Task: estimate the PBE result for B1 lithium chloride (-2% biaxial strain in the (001) plane).
Answer: volume 16.7 Å³ per atom
In the lab, unstrained LiCl (Fm-3m) shows a volume of 17.00 Å³/atom (diffraction).

Task: estimate the PET-OMat-S (machine-learned potential) result for Co4GeSi (P-6m2).
Answer: volume 11.1 Å³ per atom

Task: estimate the PET-OMAD-S (machine-learned potential) result for MgTe$_{2}$ (magnesium ditelluride) (P6$_{3}$/mmc, #194).
Answer: volume 32.1 Å³ per atom
Experiment gives MgTe2 (Pa-3) a volume of 28.89 Å³/atom (diffraction).

Task: estimate the r2SCAN result for Ag$_{3}$Pt (Pm$\bar{3}$m, #221).
Answer: volume 16.7 Å³ per atom

Task: estimate the PET-OMat-S (machine-learned potential) result for FeMn$_{2}$Pt (Pmmm, #47) (remark: not the ground state).
Answer: volume 11.9 Å³ per atom

Q: What does PBEsol give for PtGe$_{2}$ (platinum digermanide) (Cmce, #64)?
A: The volume is 17.3 Å³ per atom.
Measurements on PtGe2 (Pnnm) find a volume of 17.39 Å³/atom (diffraction).

Q: What does PBEsol give for Sr$_{2}$CuCoO$_{6}$ (P4/mmm, #123)?
A: The volume is 11.0 Å³ per atom.

Q: What does LDA give for MoOs2Al (Fm-3m)?
A: The volume is 14.0 Å³ per atom.

Q: What does vdW-DF-cx give for fluorite-type lutetium dihydride (Fm$\bar{3}$m, #225) (+1.5% biaxial strain in the (110) plane)?
A: The volume is 10.5 Å³ per atom.
In experiments on unstrained LuH2 (Fm-3m), the volume is 10.62 Å³/atom (diffraction).

Q: What does PET-MAD-S 1.6 (machine-learned potential) give for PbBPF$_{10}$ (P$\bar{6}$2m, #189)?
A: The volume is 13.6 Å³ per atom.

Q: What does optB88-vdW give for CuNi$_{3}$Al$_{4}$ (P4/mmm, #123)?
A: The volume is 12.5 Å³ per atom.

Q: What does PBE+D3(BJ) give for NbMoSn$_{2}$S$_{8}$ (Pmm2, #25)?
A: The volume is 20.4 Å³ per atom.

Q: What does PBEsol give for Mn$_{3}$FeNi$_{4}$ (P4/mmm, #123) (-1% biaxial strain in the (001) plane)?
A: The volume is 11.5 Å³ per atom.

Task: estimate the PET-OMAD-S (machine-learned potential) result for HfPd (Cmcm, #63).
Answer: volume 18.1 Å³ per atom

Task: estimate the r2SCAN result for ordered Ta$_{0.375}$Nb$_{0.625}$N (P3m1, #156) (+1.5% uniaxial strain along [0001]).
Answer: volume 11.0 Å³ per atom

Task: estimate the LDA result for Zn$_{2}$SnGeO$_{6}$ (R3, #146) (+2% uniaxial strain along [0001]).
Answer: volume 10.5 Å³ per atom